Calculated properties

GGA-PBEsol predicts that zinc monoselenide(110) surface (d_slab = 10.0 Å) has a surface energy of 0.4 J m-2. Experimentally, it has a surface energy of 0.6 J/m² ((110) face, fracture energy, fracture experiments).

HSE gives cubic boron nitride (F4̄3m) a theoretical largest gap near E_F of 5.777 eV and a theoretical energy of the lowest unoccupied state relative to the highest occupied state of 5.777 eV. When it is measured, the band gap is 6.4 eV (cubic).

GGA-PBE predicts that orthorhombic InTaO₂S₂(100) surface (Cmmm) (d_slab = 10.1 Å) has a work function φ of 6.8 eV.

DFT-LDA predicts that a free-standing 2D crystal of tin(IV) oxide has an ionization potential (IP) of 8.6 eV.

GGA-PBEsol predicts that monoclinic SnGeSi₂O₈ (Pm) has a density ρ of 5.599 g/cm³, an average nearest-neighbor distance of 1.835 Å, a lattice parameter a of 4.363 Å, a b lattice parameter of 2.870 Å, a c of 8.894 Å and a conventional-cell β of 90.09 °.

GGA-PBEsol gives BaSr3Sn4O12 (Pmm2) an electron band mass of 0.33 m0.

GGA-PBE predicts that Ga5Al2As3Sb4 (R3m) has an E_f of -0.2 eV/atom.

HSE06@PBE predicts that half-Heusler lithium zinc nitride(110) surface (d_slab = 10.3 Å) has an E_vac − E_CBM of 2.9 eV.

GGA-PBE gives a neutral native indium interstitial in rhombohedral In₂Ga₃As₅ (R3m) (30-atom host supercell, chemical potentials taken from the elemental phases) a formation enthalpy of 2.2 eV.

GGA-PBE predicts that a sheet of AlIn5TeSe3S2 (remark: doubtful) has an E_vac − E_CBM of 4.2 eV.

PBE+D3(BJ) gives gallium(III) antimonide(110) surface (d_slab = 8.6 Å) an ionization potential (IP) of 4.5 eV. As measured, it has an ionisation energy of 4.91 eV ((110) face).

GGA-PBE predicts that a neutral tantalum vacancy defect (site 1 of 2) in monoclinic MgHfTa₂O₈ (C2) (24-atom host supercell) (remark: doubtful) has a maximum site-projected spin moment of 0.937 μ_B.

HSE06@PBE predicts that orthorhombic InGaAlSb₃ (Imm2) has a theoretical electronic band gap of 0.9 eV.

SevenNet-0 (machine-learned potential) predicts that orthorhombic RuFe₂ (Fmmm) has an E_f of 0.2 eV/atom.

r²SCAN predicts that a neutral O interstitial in C15 HfZn2 (Fd-3m) (24-atom cell) has a DOS near E_F (about ±0.4 eV) of 0.662 states/eV per atom.

GGA-PBE predicts that an aluminum-for-germanium substitution in rhombohedral GeSi₃ (R3m) (site fraction 1/7) has a substitutional energy of 0.8 eV.